First-principles data

[DFT (PBEsol)] orthorhombic PdV (100) surface [Pnma], 13.8 Å film (remark: doubtful): DOS within ~0.2 eV of EF = 1.088 states/eV per atom, spin polarization near EF = 5.72 %, maximum atom-resolved spin moment = 1.422 Bohr magnetons
[BEEF-vdW] Zr2FeIn, (110) film, about 9 Å thick (on the ordered crystal's own axes), with Ga for the outermost In: DOS within ~0.2 eV of EF = 0.747 states/eV per atom
[PBEsol+SOC] tetragonal RuPrGe [P4/nmm]: DOS within ~0.2 eV of EF = 2.509 states/eV per atom, maximum atom-resolved spin moment = 1.914 Bohr magnetons, max. abs. orbital moment on a single atom = 1.354 Bohr magnetons; vs lab value: ordered moment 2.39 μB (for Pr, neutron diffraction)
[WC] CuAu₅, thin (100)-oriented layer, about 10 Å thick, with Zn for the outermost Au (remark: doubtful): DOS within ~0.2 eV of EF = 0.321 states/eV per atom
[rVV10] SnMoSe4 [Cm], sheet, 1 layer: DOS within ~0.2 eV of EF = 0.411 states/eV per atom
[r²SCAN-L] Co2ZrGe2 [I4/mmm]: DOS within ~0.2 eV of EF = 0.606 states/eV per atom
[r²SCAN+D3(BJ)-ATM] monoclinic PdYGe₂ (110) surface [P2₁/m], 8.6 Å film: DOS within ~0.2 eV of EF = 0.430 states/eV per atom
[DFT (r2SCAN)] CoNiZnGe [F-43m], (110) surface, 8.1 Å film: DOS within ~0.2 eV of EF = 0.413 states/eV per atom, spin polarization near EF = 4.75 %, maximum atom-resolved spin moment = 1.536 Bohr magnetons
[DFT (LDA)] rhombohedral AsP [R3̄m]: DOS within ~0.2 eV of EF = 0.136 states/eV per atom
[mBEEF] tetragonal Zr₃S (110) surface [I4̄], 15.2 Å film: DOS within ~0.2 eV of EF = 0.839 states/eV per atom
[DFT (r2SCAN)] orthorhombic Ga₅Cu₂Ba (010) surface [Immm], 10.6 Å film: DOS within ~0.2 eV of EF = 0.311 states/eV per atom
[DFT (PBEsol)] orthorhombic Hf₃MgN [Cmcm]: DOS within ~0.2 eV of EF = 0.554 states/eV per atom, Hill shear modulus = 74.15 GPa, Young's modulus (Voigt–Reuss–Hill average) = 184.6 GPa, polycrystalline Poisson's ratio ν (Hill average) = 0.245, aggregate compressional wave velocity VP = 4.480 km/s, polycrystalline shear wave velocity = 2.604 km/s
[DFT (r2SCAN)] hexagonal ZnBa (112̄0) surface [P6₃/mmc], 11.5 Å film: DOS within ~0.2 eV of EF = 0.831 states/eV per atom
[DFT (PBEsol)] monoclinic Zn₂Zr₄S (100) surface [C2/m], 4.4 Å film: DOS within ~0.2 eV of EF = 1.141 states/eV per atom
[DFT (PBEsol)] orthorhombic VAu₂BaSe₄ (001) surface [I222], 8.3 Å film: DOS within ~0.2 eV of EF = 0.430 states/eV per atom, spin polarization near EF = 99.99 %, maximum atom-resolved spin moment = 1.078 Bohr magnetons
[hybrid DFT (HSE06)] hexagonal Ti₂CSb (101̄0) surface [P6₃/mmc], 5.6 Å film: DOS within ~0.2 eV of EF = 0.498 states/eV per atom
[r²SCAN+D3(BJ)] orthorhombic SnAg₅Sc₆ (001) surface [Immm], 7.2 Å film: DOS within ~0.2 eV of EF = 0.965 states/eV per atom
[AM05] tetragonal CuRh₄Zr₅ (110) surface [P4/mmm], 4.6 Å film: DOS within ~0.2 eV of EF = 0.868 states/eV per atom
[r²SCAN+SOC] tetragonal Ru₅Nb₂Ti₃ (101) surface [P4/mmm], 12.0 Å film: DOS within ~0.2 eV of EF = 0.392 states/eV per atom
[r²SCAN+SOC] cubic AlZnCuPd [F4̄3m]: DOS within ~0.2 eV of EF = 0.264 states/eV per atom, mean Fermi velocity ⟨vF⟩ = 12.04 10⁵ m/s
[DFT (r2SCAN)] Rh2Pt7 [P-31m]: DOS within ~0.2 eV of EF = 1.824 states/eV per atom
[GAM] WCo2Ni, (100) film, about 9 Å thick ({110} on the underlying tetragonal axes), with Pt for the outermost Co: DOS within ~0.2 eV of EF = 1.156 states/eV per atom
[MS-B86bl] CoCu4, (0001) film, about 10 Å thick ({111} on the underlying cubic axes), with Ag for the outermost Cu: DOS within ~0.2 eV of EF = 0.395 states/eV per atom, spin polarization near EF = -27.88 %, maximum atom-resolved spin moment = 1.786 Bohr magnetons
[vdW-DF-cx] tetragonal Zn₂Cu₄Y (100) surface [I4/mmm], 9.5 Å film (remark: doubtful): DOS within ~0.2 eV of EF = 0.404 states/eV per atom
[hybrid DFT (HSE06)] Rh₅Nb, thin (100)-oriented layer, about 8 Å thick, with Hf for the outermost Nb: DOS within ~0.2 eV of EF = 0.903 states/eV per atom
[r²SCAN+SOC] monoclinic ZnAgPd₃ [C2/m]: DOS within ~0.2 eV of EF = 0.343 states/eV per atom
[DFT (PBEsol)] tetragonal Sn₂InTe₄ (110) surface [I4̄2d], 3.7 Å film: DOS within ~0.2 eV of EF = 0.692 states/eV per atom
[hybrid DFT (HSE06)] PdNiCu2 [R-3m], (11-20) surface, 7.8 Å film: DOS within ~0.2 eV of EF = 0.228 states/eV per atom, spin polarization near EF = 9.25 %, maximum atom-resolved spin moment = 0.961 Bohr magnetons
[hybrid DFT (HSE06)] tetragonal CrMo₈ (100) surface [I4/mmm], 9.3 Å film: DOS within ~0.2 eV of EF = 0.641 states/eV per atom
[hybrid DFT (HSE06)] CsCl-type ThSe (110) surface, 15.3 Å film: DOS within ~0.2 eV of EF = 0.686 states/eV per atom
[DFT (r2SCAN)] hexagonal Sn₃Ni [P6₃/m]: DOS within ~0.2 eV of EF = 0.362 states/eV per atom
[DFT (r2SCAN)] tetragonal CuAg₂Mg [I4̄m2]: DOS within ~0.2 eV of EF = 0.280 states/eV per atom, mean Fermi velocity ⟨vF⟩ = 12.78 10⁵ m/s